Computed values

| crystal | symmetry | system | experiment | method | remark | result |
|---|---|---|---|---|---|---|
| Co2Ag3Al3 | P4/mmm | under 5 GPa | - | DFT (LDA) | - | magnetic moment per atom 0.1 μB/atom |
| MgCdTe2 | Amm2 | - | - | DFT-PBEsol | - | average volume per atom 34 Å³ per atom |
| BaMgLaTaO6 | F-43m | - | - | DFT (LDA) | - | average volume per atom 13 Å³ per atom |
| La2Ir3NiP4 | P-4m2 | - | - | DFT (r2SCAN) | doubtful: the cell's symmetry or starting geometry may have kept it from a lower structure | ⟨dNN⟩ 2.551 Å; distance from phosphorus to the closest atom in its first coordination shell 2.362 Å; d_max from P to its first coordination shell 2.443 Å |
| RaMnWO6 | P312 | at 6 GPa | - | DFT-PBEsol | - | average volume per atom 14 Å³ per atom |
| CuSi | P63/mmc | - | - | DFT-PBEsol | - | Fermi-surface average of vF 7.976 10⁵ m/s; ΔE relative to Immm 379.9 meV atom⁻¹ |
| Co5Fe2 | C2/m | - | - | SevenNet-0 (machine-learned potential) | - | softest optical mode frequency at q = 0 (negative if unstable) 111.7 cm-1 |
| ordered Zr0.75Ti0.25CoGe | Pm | uniaxial strain ε = +2.4% along [100] | - | DFT-PBEsol | - | density of electronic states g(E) within roughly 0.4 eV on either side of the Fermi level 0.735 states/eV per atom; E_strained − E_unstrained 4.957 meV atom⁻¹; applied uniaxial stress (σ > 0 for tension) 4.642 GPa |
| C4H12Br4FeP | F-43m | - | - | PBEsol+SOC | - | maximum atom-resolved spin moment 3.655 Bohr magnetons; max. abs. orbital moment on a single atom 0.068 Bohr magnetons |
| In5Ga2PSb6 | R3m | -1% biaxial strain in the (0001) plane | - | DFT-PBEsol | - | E_strained − E_unstrained 1.996 meV atom⁻¹; mean in-plane stress (negative in compression) -0.998 GPa |
| PdCuSn4 | P4/mmm | uniaxial strain ε = -0.75% along [001] | - | DFT (r2SCAN) | - | density of electronic states g(E) within roughly 0.2 eV on either side of the Fermi level 0.317 states/eV per atom; E_strained − E_unstrained 0.307 meV atom⁻¹; applied uniaxial stress (σ > 0 for tension) -0.546 GPa |
| MoReSe4 | P-6m2 | - | - | rev-vdW-DF2 | - | magnetic moment per atom 0.1 μB/atom |
| ScCu3AlO6 | R3m | - | - | MACE-MPA-0 (machine-learned potential) | - | Hill-averaged shear modulus GH 26.65 GPa; VRH-averaged elastic modulus E 75.70 GPa; C11 200.2 GPa; C12 137.9 GPa; C13 135.1 GPa; C33 209.1 GPa |
| CdGaBiSe | R3m | - | - | rSCAN | doubtful: it includes the strain energy of another functional's geometry | formation enthalpy -0.4 eV/atom |
| TiRu2Ni | P4/mmm | - | - | DFT (LDA) | - | density of electronic states g(E) within roughly 0.2 eV on either side of the Fermi level 0.933 states/eV per atom; Fermi-surface average of vF 4.127 10⁵ m/s |
| In7N3Sb2As2 | P1 | - | - | DFT (r2SCAN) | - | average volume per atom 23 Å³ per atom |
| disodium acetylide | P-6m2 | - | Na2C2 (I41/acd): formation enthalpy 4.1 kcal/mol | DFT (LDA) | - | formation enthalpy 2.3 eV/atom |
| Pt2CuZn | I4/mmm | - | - | hybrid DFT (HSE06) | - | density of electronic states g(E) within roughly 0.2 eV on either side of the Fermi level 0.250 states/eV per atom; Fermi-surface average of vF 11.24 10⁵ m/s |
| Au7Pt2 | P-31m | - | - | SevenNet-l3i5 (machine-learned potential) | without LO-TO splitting | maximum zone-center phonon frequency (no LO-TO splitting) 124 cm-1 |
| SmSb2O4Cl | P4/mmm | - | - | SevenNet-l3i5 (machine-learned potential) | - | Hill-averaged shear modulus GH 32.48 GPa; VRH-averaged elastic modulus E 84.64 GPa; C11 165.4 GPa; C12 84.40 GPa; C13 29.17 GPa; C33 86.67 GPa |
| Ca3WO6 | P21/c | - | band gap 3.6 eV (powder, diffuse reflectance) | LC-ωPBE | - | computed E_gap 10.3 eV |
| Ta6Al7 | R-3m | uniaxial strain ε = -3% along [11-20] | - | EAM (force field) | - | average volume per atom 17 Å³ per atom |
| Nb3Au2 | I4/mmm | - | - | AM05 | doubtful: it includes the strain energy of another functional's geometry | formation enthalpy -0.2 eV/atom |
| NiIn5 | I4/mcm | -0.75% biaxial strain in the (001) plane | - | DFT (r2SCAN) | - | lattice parameter along the a axis 6.969 Å; cell parameter along the c axis 10.92 Å; density 7.927 g/cc; ⟨dNN⟩ 2.830 Å; distance from nickel to the closest atom in its first coordination shell 2.729 Å; d_max from Ni to its first coordination shell 2.880 Å |